DFT-r2SCAN gives the zirconium niobium selenide ZrNbSe₄ [I4̄m2] (-1.5% uniaxial strain along [001]) a V/N of 24 Å3/atom.
DFT-PBEsol gives CaScPt₂Ga₂ intermetallic [P3̄m1] a V/N of 19 Å3/atom.
DFT-HSE06 predicts that the cobalt aluminum silicide Co₂Al₂Si [P3̄m1] (-1% uniaxial strain along [0001]) has a V/N of 12 Å3/atom.
PET-OMat-S+D3(BJ) (machine-learned potential) gives S [Cmcm] (remark: doubtful: it relaxed to a cell whose proportions differ from the given one's by over 8%) a V/N of 23 Å3/atom. Experimentally, S (Fddd) has a volume of 25.76 Å³/atom (298 K, diffraction).
DFT-PBEsol gives B₄P₃Sb [Amm2] (-0.75% uniaxial strain along [100]) a V/N of 13 Å3/atom.
r²SCAN+SOC predicts that InHgBi2Sb2 [Pm] has a V/N of 31 Å3/atom.
DFT-PBEsol gives MgLaCu₂Zn₂ intermetallic [P3̄m1] a V/N of 18 Å3/atom.
DFT-PBEsol predicts that CuFr₅O₂Po [P4/mmm] (+1% uniaxial strain along [110]) has a V/N of 39 Å3/atom.
MS0 gives IrNiCu intermetallic [I4mm] (at 2.5 GPa) a V/N of 12 Å3/atom.
SG4 predicts that the zinc gallium selenide Zn₃Ga₂Se₆ [R3] has a V/N of 23 Å3/atom.
DFT-PBEsol gives the magnesium mercury beryllium telluride MgHg₂BeTe₄ [P4̄m2] a V/N of 31 Å3/atom.
r²SCAN+rVV10 gives Sn3Pb6Si [R3m] a V/N of 37 Å3/atom.